* CdSn2ZnO4 [P4mm]: PBE+D3(BJ) theoretical direct gap E_g,dir 1.336 eV
* α-AlF₃ [#167], +3% biaxial (0001) strain at constant perpendicular cell length: DFT-PBEsol strain energy per atom 3.617 meV/atom
* LiRh₃ [#44]: RPBE electronic density of states near the Fermi level (within about 0.2 eV) 0.905 states/eV per atom, average Fermi velocity 4.036 10⁵ m/s
* cubic BaO₃Ti, under uniaxial strain of -1.5% in the [111] direction: DFT (r2SCAN) strain energy per atom 3.184 meV/atom, σ_uniaxial (tensile > 0) -4.987 GPa
* S₄SnV [#10], -1.5% equibiaxial strain in (100): PBE+D3(BJ) electronic density of states near the Fermi level (within about 0.2 eV) 0.448 states/eV per atom, spin polarization near the Fermi level 62.93 %, maximum spin magnetic moment on a single atom 0.788 μ_B, strain energy per atom 4.542 meV/atom, average of the two in-plane principal stresses (tension taken as positive) -2.344 GPa
* ordered Cd₀.₅Zn₀.₅Se₀.₅Te₀.₅ [#156], -1% equibiaxial strain in (0001): PET-OMat-S (machine-learned potential) mean atomic volume 29.4 Å^3/atom
* CaCoNiP2 [I-4m2]: MACE-MPA-0 (machine-learned potential) wavenumber of the lowest-lying optical phonon at the Brillouin zone centre (negative if imaginary) 130.6 1/cm
* Ga2PAs [P3m1]: DFT (r2SCAN) theoretical bandgap 1.12 eV; vs lab value: Ga2PAs (alloy, F-43m): band gap = 2.0 eV (300 K)